Measurements on unstrained Lu2Si2O7 (C2/m) find a volume of 12.51 Å³/atom (293 K, diffraction). When C-type lutetium pyrosilicate (+3% biaxial strain parallel to (001)) is calculated with optB88-vdW, the average volume per atom is 13 A^3/atom.
We ran GGA-PBEsol on Al (space group Fm-3m) (+1% uniaxial strain along [111]) and found that its near-Fermi-level density of states (DOS, window half-width ≈ 0.2 eV) is 0.393 states/eV per atom, its mean Fermi speed is 15.02 10⁵ m/s, its strain energy E_s is 0.085 meV per atom and its uniaxial stress (tension positive) is 0.730 GPa.
We ran MACE-MPA-0 (machine-learned potential) on Pb₂ZrNbO₆ (space group Fm-3m, cubic) and found that its wavenumber of the lowest-lying optical phonon at the Brillouin zone centre (negative if imaginary) is -132.6 cm⁻¹.
We ran GGA-PBEsol on Hf₂PtNiGe₂ (space group P-4m2, tetragonal) and found that its average volume per atom is 18 A^3/atom.
We ran PBE0 on ordered ScTa₀.₅Nb₀.₅O₄ (space group I-4, tetragonal) (-1% biaxial strain parallel to (001)) and found that its computed minimum direct band gap is 6.215 eV.
When a sheet of CuCl2 (+2% biaxial strain in its plane) is calculated with CHGNet 0.3.0 (machine-learned potential), the strain energy E_s is 3.033 meV per atom and the avg. in-plane σ_2D (tension > 0) is 0.555 N/m.
We ran GGA-PBE on In₆SbBi₅ (space group Pmm2, orthorhombic) and found that its E_f is 0.0 eV/atom.
We ran GGA-PBEsol on SnSeO₄ (space group Pnma, orthorhombic) (fixed SnSO₄ cell) and found that its average distance from each atom to its closest neighbor is 1.759 Å and its avg. NN distance at the Se site (4 neighbors) is 1.657 Å.
When Sc₃TaO₇ (space group Cmmm, orthorhombic) is calculated with mBJ, the computed E_gap is 4.2 eV.
When Al₃PAs₂ (space group Imm2, orthorhombic) is calculated with GGA-PBE, the lattice parameter a is 4.001 Å, the b is 11.99 Å, the length of lattice vector c is 5.651 Å, the density is 3.206 g/cm³, the average distance from each atom to its closest neighbor is 2.419 Å and the shortest center-to-vertex distance in the As coordination polyhedron is 2.470 Å.
We ran PET-MAD-S 1.6 (machine-learned potential) on In₂AlPAs₂ (space group Imm2, orthorhombic) and found that its E_f is -0.5 eV/atom.
We ran PBE+D3(BJ) on mercuric oxide (space group P3₂21, trigonal) (uniaxial [1-100] strain of +1.5%, laterally clamped) (remark: without LO-TO splitting) and found that its maximum zone-center phonon frequency (no LO-TO splitting) is 554 cm⁻¹.
When TaMo₂Cu₂Al₆ (space group Cm, monoclinic) is calculated with PET-OMat-S (machine-learned potential), the E_f is -0.1 eV/atom.
When cubic Sr2NiWO6 (space group Fm-3m) (at 2 GPa) is calculated with r²SCAN, the magnetic moment per atom is 0.2 μB per atom.
When Sc2YN3 (space group C2/m) is calculated with GGA-PBEsol, the E_f is -2.0 eV/atom.
We ran rVV10 on SnReS₃Se (space group P3m1, trigonal) (under an applied pressure of 1.5 GPa) and found that its average volume per atom is 21 A^3/atom.
When ordered Cd₀.₂Hg₀.₈Se (space group I-4m2, tetragonal) is calculated with SevenNet-0+D3(BJ) (machine-learned potential), the E_f is -0.3 eV/atom.
We ran GGA-PBEsol on Co₇NiSi₈ (space group R3, rhombohedral) (+0.75% biaxial strain parallel to (0001)) and found that its average volume per atom is 11 A^3/atom.
We ran GGA-PBE on Al₃V₃N₈ (space group R-3m, rhombohedral) (-4.5% biaxial strain parallel to (0001)) and found that its average volume per atom is 9 A^3/atom.
We ran r²SCAN on PbRuO3 (space group Pm-3m) and found that its magnetic moment per atom is 0.4 μB per atom.
When ordered Sr₀.₅Ba₀.₅ZrO₃ (space group P4/mmm, tetragonal) is calculated with GGA-PBE, the average volume per atom is 15 A^3/atom.
We ran GGA-PBE on Ge9Si (space group I-4m2) (+3.38% shear strain between [001] and [110]) and found that its strain energy E_s is 4.678 meV per atom and its shearing stress is 1.868 GPa.
We ran PET-OMAD-S+D3(BJ) (machine-learned potential) on ordered In₀.₅Ga₀.₅P₀.₅Sb₀.₅ (space group Pmm2, orthorhombic) (remark: without LO-TO splitting) and found that its maximum zone-center phonon frequency (no LO-TO splitting) is 311 cm⁻¹.
We ran GGA-PBEsol on ScGa₂AlO₆ (space group R3, rhombohedral) and found that its wavenumber of the lowest-lying optical phonon at the Brillouin zone centre (negative if imaginary) is 172.2 cm⁻¹, its orientationally averaged electronic relative permittivity ε_r,∞ is 4.243, its direction-averaged n(0) is 2.060 and its optical anisotropy Δn (n_e − n_o) is -0.058.